First-principles data

Within GGA-PBE, a 2D form of ruthenium iron bromide RuFeBr6 (biaxially strained in plane by +1.6%) (remark: doubtful) is found to have a vacuum work function of 5.84 eV.
Within PET-OMat-S (machine-learned potential), the titanium platinum nickel germanide Ti3Pt2NiGe3 [I-4m2] (under biaxial strain of +3.6% in the (001) plane, other dimensions fixed) is found to have a strain-induced change in total energy of 40.01 meV per atom and a half-trace of the in-plane stress tensor (compression negative) of 9.604 GPa.
SnGeSi2O8 [Cmm2] (biaxial ε∥ = -3%, (001) plane) was studied in optB86b-vdW, where its conduction-band effective mass equals 0.34 m_e.
Cd3SSe2 [P-3m1] was studied in GGA-PBE, where its theoretical density equals 6.430 g/cm³, its mean nearest-neighbour (NN) spacing equals 2.819 Å, its lattice parameter a equals 4.000 Å, its c lattice constant equals 9.827 Å and its mean Cd-site bond distance (CN = 6) equals 2.832 Å.
ordered Cd0.375Zn0.625S [P3m1] was studied in LDA (remark: doubtful: it includes the strain energy of another functional's geometry), where its ΔHf equals -0.78 eV atom⁻¹.
ordered Sn0.25Si0.75O2 [P-4] was studied in MACE-MPA-0 (machine-learned potential) (remark: without LO-TO splitting), where its maximum zone-center phonon frequency (no LO-TO splitting) equals 1081 cm^-1.
the hafnium tantalum carbide Hf2Ta3C5 [C2/m] (keeping the Ti2Ta3C5 lattice) was studied in GGA-PBE, where its calculated bandgap equals 0.00 eV.
Within MACE-MPA-0 (machine-learned potential), the platinum magnesium cobalt oxide Pt2MgCoO4 [P2/m] (remark: without LO-TO splitting) is found to have a maximum zone-center phonon frequency (no LO-TO splitting) of 491 cm^-1.
the sodium cadmium phosphide NaCdP [P63mc] was studied in GGA-PBE, where its c33 equals 30.30 GPa, its c44 equals 4.63 GPa, its Poisson's ratio from the Hill-averaged bulk and shear moduli equals 0.305, its longitudinal sound velocity vl (polycrystalline) equals 3.596 km/s, its polycrystalline transverse sound velocity equals 1.906 km/s and its elastic-constant Debye temperature TD equals 215.1 K.
Experiment gives unstrained LiNbO3 (R3c) a band gap of 4.0 eV (approximate). LiNbO3 [P4mm] (+1.12% shear strain between [001] and [110]) was studied in HSE06@PBE, where its calculated bandgap equals 3.83 eV.
GaAlAsSb [R3m] (under biaxial strain of +2.4% in the (0001) plane, other dimensions fixed) was studied in PET-OMAD-S (machine-learned potential) (remark: without LO-TO splitting), where its maximum zone-center phonon frequency (no LO-TO splitting) equals 337 cm^-1.
Within GGA-PBE, Al4N3F3 [C2] (biaxial ε∥ = +1%, (001) plane) is found to have a maximum first-shell bond length around aluminum of 2.183 Å and a lattice strain perpendicular to the (001) planes of -0.540 %.
A sheet of Bi2Te3 was studied in HSE06+D3(BJ), where its electron affinity χ equals 4.13 eV.
intermetallic ErYAgCd [F-43m] was studied in GGA-PBEsol, where its V/N equals 24.0 Å^3/atom.
Within CHGNet 0.3.0 (machine-learned potential), half-Heusler lanthanum platinum bismuthide is found to have a min. optical phonon freq. at Γ (imag. as negative) of 81.20 cm^-1.
Mg2Ni3P [R-3m] (+1.5% uniaxial strain along [0001], other dimensions held) was studied in GGA-PBE, where its mean nearest-neighbour (NN) spacing equals 2.456 Å, its minimum first-shell coordination distance d_min of P equals 2.333 Å and its maximum first-shell bond length around phosphorus equals 2.333 Å.
lithium hexafluoromanganate(IV) (Li2MnF6) [P-31c] (uniaxial strain ∥ [0001]: +4.5%) was studied in GGA-PBE, where its lattice parameter a equals 4.967 Å, its c lattice constant equals 9.422 Å, its theoretical density equals 3.016 g/cm³, its mean nearest-neighbour (NN) spacing equals 1.895 Å, its minimum first-shell coordination distance d_min of Mn equals 1.837 Å and its maximum first-shell bond length around manganese equals 1.837 Å.
When LiGe2N3 (Cmc21) is measured, the band gap is 4.16 eV. Within HSEsol, LiGe2N3 [Cmc21] is found to have a calculated bandgap of 4.30 eV.
tetrataenite (NiFe) (uniaxial strain ∥ [001]: +0.8%) was studied in GGA-PBEsol (remark: without LO-TO splitting), where its maximum zone-center phonon frequency (no LO-TO splitting) equals 296 cm^-1.
Within GGA-PBE, ordered Sc0.6In0.4N [I4/mmm] ([001] axis strained by +2.25%, remaining dimensions unchanged) is found to have a conduction-band effective mass of 0.31 m_e.
2H-Si0.5Ge0.5 was studied in LDA, where its V/N equals 20.8 Å^3/atom.
As measured, Ge (Fd-3m) has a volume of 22.63 Å³/atom (298 K, diffraction). Within GGA-PBE, simple cubic Ge [Pm-3m] is found to have a V/N of 20.3 Å^3/atom.
Within PBE+U, the calcium manganese copper oxide Ca2Mn2CuO5 [Cmmm] is found to have a ΔHf of -2.19 eV atom⁻¹.
Within r²SCAN, Li2HN [R3m] is found to have a V/N of 8.2 Å^3/atom.
Sc3AlGaN5 [Imm2] (+0.75% biaxial strain in the (010) plane) was studied in HSE, where its calculated bandgap equals 1.97 eV.
Within CHGNet 0.3.0 (machine-learned potential), the cadmium nickel oxide CdNiO2 [R-3m] is found to have a min. optical phonon freq. at Γ (imag. as negative) of 87.00 cm^-1.
trimolybdenum silicide (Mo3Si) [Pm-3n] (keeping the Cr3Si lattice) was studied in revPBE, where its density of states within about 0.2 eV of the Fermi energy equals 0.355 states/eV per atom.
the barium calcium zirconium oxide BaCaZr2O6 [Imm2] was studied in GGA-PBE, where its V/N equals 14.3 Å^3/atom.
Within GGA-PBEsol, InGaAsSb [Pmm2] (+1.2% biaxial strain in the (100) plane) is found to have a lattice parameter a of 4.255 Å, a lattice parameter b of 4.379 Å, a c lattice constant of 6.197 Å, a theoretical density of 5.482 g/cm³, a mean nearest-neighbour (NN) spacing of 2.595 Å and a minimum first-shell coordination distance d_min of In of 2.667 Å.
Within PET-OMat-S (machine-learned potential), the zirconium tantalum fluoride ZrTaF6 [Fm-3m] (remark: without LO-TO splitting) is found to have a maximum zone-center phonon frequency (no LO-TO splitting) of 464 cm^-1.
Within LDA, the silver gallium aluminum sulfide Ag2GaAlS4 [Aem2] (remark: doubtful: it includes the strain energy of another functional's geometry) is found to have a ΔHf of -0.68 eV atom⁻¹.
intermetallic GaPb3 [P63/mmc] was studied in GGA-PBE, where its V/N equals 29.3 Å^3/atom.